Crystal; Symmetry; System; Theory; Result; experiment
In3GaO6; R3; -1% (0001) biaxial strain; PBEsol; "unit cell dimension a 5.338 Å; unit cell dimension c 14.37 Å; theoretical density 7.164 g/cc; ⟨dNN⟩ 2.041 Å; shortest O–neighbor distance in the first coordination shell 1.964 Å; maximum first-shell O–neighbour separation r_max 2.269 Å"; -
SnSi2; P3m1; -2.4% biaxial strain in the (0001) plane; PBE; "unit cell dimension a 4.001 Å; unit cell dimension c 20.89 Å; theoretical density 4.012 g/cc; ⟨dNN⟩ 2.458 Å; shortest Si–neighbor distance in the first coordination shell 2.369 Å; maximum first-shell Si–neighbour separation r_max 2.626 Å"; -
B11 TiAg; P4/nmm; +0.8% biaxial strain in the (110) plane; r²SCAN; "unit cell dimension a 2.896 Å; unit cell dimension c 8.214 Å; theoretical density 7.507 g/cc; ⟨dNN⟩ 2.838 Å; shortest Ag–neighbor distance in the first coordination shell 2.896 Å; maximum first-shell Ag–neighbour separation r_max 2.954 Å"; unstrained TiAg (P4/nmm): a = 2.903 Å
Zr2Ag; Fmmm; -; PBE; "unit cell dimension a 4.601 Å; unit-cell parameter b 4.608 Å; unit cell dimension c 12.11 Å; theoretical density 7.512 g/cc; ⟨dNN⟩ 3.033 Å"; -
ZnSiO3; R32; +2.4% uniaxial strain along [0001]; PBE; "unit cell dimension a 4.949 Å; unit cell dimension c 13.20 Å; theoretical density 5.032 g/cc; ⟨dNN⟩ 1.861 Å; shortest Si–neighbor distance in the first coordination shell 1.809 Å; maximum first-shell Si–neighbour separation r_max 1.875 Å"; unstrained ZnSiO3 (amorphous): density = 3.86 g/cm³ (glass)
BN (boron nitride); P-6m2; -; rev-vdW-DF2; "unit cell dimension a 2.511 Å; unit cell dimension c 6.478 Å; theoretical density 2.331 g/cc; ⟨dNN⟩ 1.449 Å; shortest N–neighbor distance in the first coordination shell 1.449 Å; maximum first-shell N–neighbour separation r_max 1.449 Å"; "a = 2.504, c = 6.661 Å (α, hexagonal); BN (cubic (β), F-43m): density = 3480 kg/m³, or 3.48 g/cm³"
ZnSnN2; R3m; -; r²SCAN; "unit cell dimension a 3.391 Å; unit cell dimension c 16.43 Å; theoretical density 6.459 g/cc; ⟨dNN⟩ 2.043 Å; shortest Zn–neighbor distance in the first coordination shell 2.034 Å; maximum first-shell Zn–neighbour separation r_max 2.106 Å"; -
hcp Pt; P63/mmc; -; r²SCAN; "unit cell dimension a 2.734 Å; unit cell dimension c 4.760 Å; theoretical density 21.03 g/cc; ⟨dNN⟩ 2.734 Å"; Pt (Fm-3m): density = 21.46 g/cm³ (pure)
HgTe (mercuric telluride); P3221; at 0.5 gigapascals; r²SCAN; "unit cell dimension a 4.616 Å; unit cell dimension c 10.34 Å; theoretical density 8.573 g/cc; ⟨dNN⟩ 2.724 Å; minimum distance from Hg to any other atom 2.724 Å"; HgTe (zincblende, F-43m) at ambient pressure: density = 8.08 g/cm³
Eu5NiPb3; P63/mcm; -; PBE+U; "unit cell dimension a 10.03 Å; unit cell dimension c 6.915 Å"; -
GaN (gallium(III) nitride); P63/mmc; at 1.5 gigapascals; rev-vdW-DF2; "unit cell dimension a 3.196 Å; theoretical density 4.677 g/cc; ⟨dNN⟩ 1.845 Å"; GaN (P63mc) at ambient pressure: density = 6.1 g/cm³ (298 K)
MoCoGe; P-62m; -; PBE; "unit cell dimension a 6.090 Å; unit cell dimension c 3.820 Å; theoretical density 9.239 g/cc; ⟨dNN⟩ 2.442 Å"; -